Simulation summary

Task: estimate the r²SCAN+D3(BJ) result for C6H3F5O3Se (P-1) (at 1.5 GPa).
Answer: volume 10.4 A^3/atom

Q: What does PET-MAD-S 1.6 (machine-learned potential) give for MgGe2 (I4/mmm, no. 139)?
A: The volume is 19.1 A^3/atom.

In experiments on NpCo2 (Fd-3m), the volume is 14.56 Å³/atom (diffraction).
Q: What does PET-OMat-S (machine-learned potential) give for NpCo2 (R-3m, no. 166) (remark: doubtful)?
A: The volume is 13.7 A^3/atom.

Task: estimate the PBEsol result for Al3Ga2P2As3 (Cm, no. 8).
Answer: volume 21.8 A^3/atom

Task: estimate the rVV10 result for Co2Ga2Se5 (P-3m1, no. 164) (4.5 GPa).
Answer: volume 19.9 A^3/atom

Q: What does PBEsol give for URhGa5 (P4/mmm, no. 123) (+0.8% [100] uniaxial strain)?
A: The volume is 17.4 A^3/atom.

Task: estimate the MACE-MPA-0 (machine-learned potential) result for HfTi3C2N2 (Pmmm, no. 47).
Answer: volume 10.5 A^3/atom

Task: estimate the r²SCAN+rVV10 result for Mo2SnS3Se3 (P3m1, no. 156).
Answer: volume 21.0 A^3/atom